Computed values

crystal  space group  system  method  remark  result  expt.
Zn<sub>2</sub>SnSiP<sub>4</sub>  I-4, tetragonal  point defect Ge<sub>Si</sub>, 1 in 5  DFT-r2SCAN  -  ΔE<sub>sub</sub> 0.46 eV  -
BaCaMg  I4mm, tetragonal  point defect v<sub>Mg</sub><sup>0</sup>, 27-atom cell  DFT-r2SCAN  -  average outward relaxation of the first-neighbor shell around the defect 0.008 Å; maximum displacement of a host atom from its unrelaxed position 0.139 Å  -
niobium gallium carbide MAX phase  -  point defect Au<sub>Nb</sub>, 25% Au  HSE12s  -  N(E) within ~0.4 eV of E<sub>F</sub> 0.359 states/eV per atom  -
Ba<sub>4</sub>GeP  Fddd, orthorhombic  -  DFT-PBEsol  -  N(E) within ~0.4 eV of E<sub>F</sub> 0.642 states/eV per atom  -
ZrAg4  I4/m  (110) surface, 9.2 Å film  DFT (LDA)  doubtful: it includes the strain energy of another functional's geometry  surface formation energy 1.79 J/m²  -
chalcopyrite cadmium germanium diarsenide  I-42d, tetragonal  point defect Al<sub>Ge</sub>, 1 in 10  DFT-r2SCAN  -  ΔE<sub>sub</sub> -0.52 eV  -
Pt<sub>2</sub>Ge  P31m, trigonal  point defect Bi<sub>Ge</sub> (site 1 of 2), 1 in 18  DFT-r2SCAN  -  N(E) within ~0.4 eV of E<sub>F</sub> 0.191 states/eV per atom  -
Ir<sub>8</sub>Co(110) surface  I4/mmm, tetragonal  11.4 Å film  DFT-r2SCAN  -  N(E) within ~0.2 eV of E<sub>F</sub> 1.077 states/eV per atom  -
Pt<sub>3</sub>Ni<sub>2</sub>CuAl<sub>6</sub>  Cmmm, orthorhombic  point defect Al<sub>Ni</sub><sup>0</sup>, 24-atom cell, from the pure elements  SevenNet-0 (machine-learned potential)  -  formation energy 1.29 eV  -
Mg<sub>2</sub>CuGaS<sub>4</sub>  I-42m, tetragonal  point defect P<sub>S</sub>, 1 in 16  DFT-PBEsol  doubtful  net μ<sub>spin</sub> per cell 0.333 μB; maximum spin magnetic moment on a single atom 0.104 μB  -
Mg<sub>2</sub>MnCl<sub>6</sub>  -  point defect Mg<sub>Cl</sub><sup>0</sup> (next to 2 Mg and 1 Mn) in a sheet, 27-atom cell  DFT-HSE06  doubtful  ionization potential 4.39 eV  -
Rh5Sn  Cmmm  -  r2SCAN+SOC  doubtful: it includes the strain energy of another functional's geometry  formation energy -0.16 eV/atom  -
TiIrCoSi(110) surface  F-43m, cubic  6.3 Å film  DFT-r2SCAN  not the ground state  N(E) within ~0.2 eV of E<sub>F</sub> 0.443 states/eV per atom; spin polarization near the Fermi level 9.18 %; maximum spin magnetic moment on a single atom 1.376 μB  -
Ni2SiO4  Fd-3m  -  DFT-PBEsol  -  formation energy -1.58 eV/atom  formation enthalpy = -1390 kJ/mol (powder, 298.15 K)
ZrTi<sub>3</sub>V<sub>2</sub>C<sub>6</sub>(110) surface  C2/m, monoclinic  8.7 Å film  DFT-HSE06  -  N(E) within ~0.2 eV of E<sub>F</sub> 0.258 states/eV per atom  -
YAuSi  P63/mmc  neutral Si vacancy, 24-atom cell, from the pure elements  PET-OMAD-S (machine-learned potential)  -  formation energy 2.15 eV  -
Ta<sub>4</sub>SnC<sub>2</sub>As  P-6m2, hexagonal  point defect Zr<sub>Ta</sub> (site 1 of 2), 1 in 16  DFT-HSE06  -  ΔE<sub>sub</sub> -0.95 eV  -
Y<sub>2</sub>Se<sub>3</sub> (diyttrium triselenide)  C2/c, monoclinic  -  DFT-PBEsol  -  formation energy -1.89 eV/atom  -
CaTaN2  R-3m  (10-10) surface, 4.5 Å film  HSE03+SOC  -  calculated band gap 0.00 eV  -
YIrGe  Pnma  (110) surface, 3.6 Å film  DFT-r2SCAN  -  average nearest-neighbor distance 2.510 Å; z<sub>max</sub> − z<sub>min</sub> of the slab's atomic positions 3.298 Å; smallest interatomic separation 2.419 Å  -
Mo<sub>2</sub>CrRuN<sub>4</sub>(10-10) surface  P-3m1, trigonal  9.7 Å film  DFT-PBEsol  doubtful: the reference from which the result counts may be unsound  surface formation energy 1.88 J/m²  -
In<sub>2</sub>Ga<sub>4</sub>AlSb<sub>7</sub>  Imm2, orthorhombic  point defect Al<sub>In</sub><sup>0</sup>, 28-atom cell, from the pure elements  DFT-HSE06  doubtful: it includes the strain energy of another functional's geometry  formation energy -0.17 eV  -
Hg3SSe2  Cm  -  PBE0-1/3  -  calculated largest spacing between adjacent energy levels near the Fermi level 1.170 eV; calculated HOMO-LUMO gap 1.170 eV  -
TaNbW<sub>2</sub>Co<sub>6</sub>Ni<sub>6</sub>  Imm2, orthorhombic  -  r2SCAN+rVV10  doubtful: it includes the strain energy of another functional's geometry  formation energy -0.08 eV/atom  -